Computed values

With BEEF-vdW, we obtain for orthorhombic Ta2VTiO8 (No. 44) a cell volume per atom of 12 A^3/atom. Calculations on cubic ZnAu2Zr (No. 225) with DFT (LDA) yield a cell volume per atom of 17 A^3/atom. With DFT-PBEsol, we obtain for HfZrO4 (Pc) (+0.5% biaxial strain in the (001) plane) a cell volume per atom of 11 A^3/atom. With DFT-r2SCAN, we obtain for CdZnSSe (P-4m2) a cell volume per atom of 24 A^3/atom. With bond-order (force field), we obtain for monoclinic Cd6Te5Se (No. 8) a cell volume per atom of 33 A^3/atom. With r2SCAN+D3(BJ), we obtain for bulk Janus 3R-MoSSe (biaxial ε∥ = -0.75%, (0001) plane) a cell volume per atom of 19 A^3/atom. Calculations on rhombohedral Ge3Bi2Se2Te4 (No. 160) with DFT (LDA) yield a cell volume per atom of 27 A^3/atom. With DFT-r2SCAN, we obtain for orthorhombic Pb3Pt4Ti4Si (No. 38) a cell volume per atom of 20 A^3/atom. Calculations on tetragonal Al3Cu3NbW (No. 99) with BEEF-vdW yield a cell volume per atom of 15 A^3/atom. With HSE06+D3(BJ), we obtain for AgAsCO (P21/m) a cell volume per atom of 20 A^3/atom. With DFT-PBEsol, we obtain for orthorhombic AgAuO2 (No. 53) a cell volume per atom of 15 A^3/atom. In experiments on PtGe2 (Pnnm), the volume is 17.39 Å³/atom (diffraction). Calculations on orthorhombic PtGe2 (No. 58) with DFT-r2SCAN yield a cell volume per atom of 18 A^3/atom. With DFT-PBEsol, we obtain for In2AlP2As (Cm) (at 2 GPa) a cell volume per atom of 24 A^3/atom. Measurements on CuAu (P4/mmm) find a volume of 14.39 Å³/atom (diffraction). With DFT-PBEsol, we obtain for tetragonal CuAu (No. 141) a cell volume per atom of 14 A^3/atom. When NiBaGe (Pnma) is measured, the volume is 25.03 Å³/atom (293 K, diffraction). With DFT-PBEsol, we obtain for orthorhombic NiBaGe (No. 62) a cell volume per atom of 25 A^3/atom. With PBEsol+D3(BJ), we obtain for cubic InLiC (No. 216) a cell volume per atom of 12 A^3/atom.